| Crystal | Space group | Method | Mean atomic volume [Å3/atom] | observed |
|---|---|---|---|---|
| HfZr2NiAu2Al3 | Amm2, No. 38 | r²SCAN | 17.5 | - |
| RbO2 | Immm, No. 71 | r²SCAN | 19.6 | RbO2 (I4/mmm): volume = 21.23 Å³/atom (diffraction) |
| K2RuONCl5 | Pnma, No. 62 | r²SCAN | 24.0 | volume = 23.17 Å³/atom (100 K, diffraction) |
| LuThPd2 | Amm2 | r²SCAN | 22.7 | - |
| Cs2GaSb2 | Pnma | r²SCAN+rVV10 | 41.8 | volume = 42.14 Å³/atom (diffraction) |
| CrP2O6 | C2/c, No. 15 | r²SCAN+U | 11.9 | - |
| Ir11Zn6B6 | Pmmm, No. 47 | r²SCAN | 12.2 | - |
| K2TlCdCl5 | Immm, No. 71 | r²SCAN+rVV10 | 29.8 | - |
| Co4Ni7Cu | P-3m1, No. 164 | r²SCAN | 10.6 | - |
| CaRu2B2 | I4/mmm, No. 139 | r²SCAN | 15.5 | - |
| SrSbO2Te | Cmcm, No. 63 | r²SCAN | 22.8 | - |
| MgHf2Ni9 | P4/mmm, No. 123 | r²SCAN | 12.3 | - |
| Y3ScZn2 | Pmc21, No. 26 | r²SCAN | 24.4 | - |
| Ba3Hg10In | Immm | r²SCAN | 28.7 | - |
| C17H11BCl2F2N2O2 | P-1, No. 2 | r²SCAN+rVV10 | 10.4 | - |
| Cs2Cd2SeS2 | C2/m | r²SCAN+rVV10 | 32.2 | - |
| TlNiS | P21/c, No. 14 | r²SCAN+rVV10 | 20.6 | - |
| cubic Cu2O(SeO3) | - | r²SCAN+U | 12.8 | - |
| Sc2Pt5Au | Pbam, No. 55 | r²SCAN | 16.0 | - |
| Ba2TaVS6 | C2/m, No. 12 | r²SCAN | 23.1 | - |
| Li4FeH6 | R-3c | r²SCAN | 7.7 | - |
| Rb2Zn5As4 | Cmcm, No. 63 | r²SCAN | 22.1 | volume = 22.12 Å³/atom (173 K, diffraction) |
| LaPtAlSi2 | I4mm, No. 107 | r²SCAN | 19.1 | - |
| FePd3 | Pmmn | r²SCAN | 14.4 | - |